First-principles data

Task: estimate the optB88-vdW result for a neutral missing phosphorus atom in WP (P6̄m2, hexagonal) (36-site supercell).
Answer: density of electronic states g(E) within roughly 0.4 eV on either side of the Fermi level 0.464 states/eV per atom

Task: estimate the r2SCAN result for MoCo₂ (Fd3̄m, cubic).
Answer: magnetization M 1.33 Bohr magnetons per atom

Task: estimate the BLYP result for Ga₄Al₂Sb₃N₃ (Pm, monoclinic).
Answer: density of electronic states g(E) within roughly 0.4 eV on either side of the Fermi level 0.206 states/eV per atom

Measurements on IrO2 (P42/mnm) find a volume of 10.68 Å³/atom (diffraction).
Q: What does SevenNet-0 (machine-learned potential) give for pyrite IrO₂?
A: The cell volume per atom is 10.0 A^3/atom.

Q: What does PBEsol give for a substitutional gold impurity at the nickel site in FeCo₂Ni (P4/mmm, tetragonal) (25% Au doping)?
A: The density of electronic states g(E) within roughly 0.4 eV on either side of the Fermi level is 0.930 states/eV per atom, the spin polarisation in the vicinity of the Fermi level is -47.61 %, the net spin magnetisation per cell is 24.88 μB and the maximum site-projected spin moment is 2.618 μB.

Q: What does PBE give for Sn substituting for Sb in trigonal Cs3Sb2Br9 (P-3m1) (1 in 4)?
A: The a is 8.135 Å, the unit-cell edge length c is 9.920 Å, the doped-site bond distance d_avg, averaged over the 6 nearest neighbours is 2.822 Å and the change in average atomic volume is -0.744 %.

Q: What does LDA give for the (010) facet of Zn₃SSeTe (Cm, monoclinic) (8.2 Å thin film) (remark: doubtful: it includes the strain energy of another functional's geometry)?
A: The specific surface energy is 0.53 J m-2.

Q: What does HSE06@PBE give for a neutral missing magnesium atom (next to 2 Se and 2 Te) in Mg₃SeTe₂ (I4̄m2, tetragonal) (30-site supercell) (remark: doubtful)?
A: The computed largest spacing between adjacent energy levels near the Fermi level is 1.763 eV.

Q: What does PBEsol give for the (0001) facet of epsilon-Mn (8.0 Å thin film) (remark: doubtful)?
A: The specific surface energy is 2.94 J m-2.

Task: estimate the HSE06 result for the (11-20) surface of CaMg2Bi2 (P-3m1) (4.8 Å film).
Answer: computed Eg (direct) 1.707 eV

Task: estimate the LDA result for the (112̄0) facet of TlBiSeTe (R3m, rhombohedral) (4.4 Å thin film) (remark: doubtful: it includes the strain energy of another functional's geometry).
Answer: specific surface energy 0.35 J m-2

Task: estimate the PBE result for rutile-type CrO₂.
Answer: density of electronic states g(E) within roughly 0.4 eV on either side of the Fermi level 0.321 states/eV per atom, spin polarisation in the vicinity of the Fermi level 99.08 % and maximum site-projected spin moment 2.108 μB